DFT results

ordered Sr1.5Ca0.5ZnWO6 (space group P1) by LDA -> volume per atom 12 Å3/atom
rhombohedral ZnIn2S4 (space group R3m) by LDA -> volume per atom 22 Å3/atom; vs experiment: volume = 22.65 Å³/atom (diffraction)
Ba2Ni5Ge4 (space group C2/m) by PBEsol -> volume per atom 19 Å3/atom
Ni by PBEsol -> volume per atom 10 Å3/atom; vs experiment: volume = 10.94 Å³/atom (diffraction)
NaTaO3 (space group R-3) by PBE -> volume per atom 13 Å3/atom; vs experiment: NaTaO3 (Pnma): volume = 12.54 Å³/atom (diffraction)
CuGaW2O8 (space group C2/c) by CHGNet 0.3.0 (machine-learned potential) -> volume per atom 11 Å3/atom
Nb3O8 (space group Cmmm) by PBE -> volume per atom 12 Å3/atom
LiGaAsI (space group R3m) by MACE-MPA-0 (machine-learned potential) -> volume per atom 28 Å3/atom
Ag3NbTe3S (space group R3m) by LDA -> volume per atom 28 Å3/atom
ordered Ga0.2Al0.8As (space group R3m) by PBE -> volume per atom 24 Å3/atom
AlBP2 (space group P-4m2) by PBEsol -> volume per atom 16 Å3/atom
Sb3As (space group R3m) by PW91 -> volume per atom 29 Å3/atom
In5GaPSb2As3 (space group Cm) by PBE -> volume per atom 30 Å3/atom
NbNiAl2 (space group I-4m2) by PET-OMat-S (machine-learned potential) -> volume per atom 15 Å3/atom
ZnSe by PBEsol -> volume per atom 22 Å3/atom; vs experiment: volume = 22.76 Å³/atom (diffraction)
ordered CdS0.8Se0.2 (space group R3m) by Stillinger-Weber (force field) -> volume per atom 25 Å3/atom
ordered LiZnSb0.25P0.75 (space group P-43m) by PBEsol -> volume per atom 17 Å3/atom
ordered LiTa0.75Nb0.25O3 (space group R3) by PBE -> volume per atom 11 Å3/atom
ordered KMgSb0.75As0.25 (space group I4mm) by PBEsol -> volume per atom 30 Å3/atom
ordered Sr1.5Ca2.5InBi (space group Fmm2) by PBE -> volume per atom 37 Å3/atom
ZrCl4 (space group P2/c) by PBE+D3(BJ) -> volume per atom 27 Å3/atom; vs experiment: volume = 27.82 Å³/atom (diffraction)
ordered Al0.75Ga0.25Te0.5Se0.5 (space group C2) by MACE-MPA-0 (machine-learned potential) -> volume per atom 28 Å3/atom
Mo3B2 (space group P4/mbm) by MACE-MPA-0 (machine-learned potential) -> volume per atom 11 Å3/atom
HfSnTeS3 (space group Pm) by PBE+D3(BJ) -> volume per atom 25 Å3/atom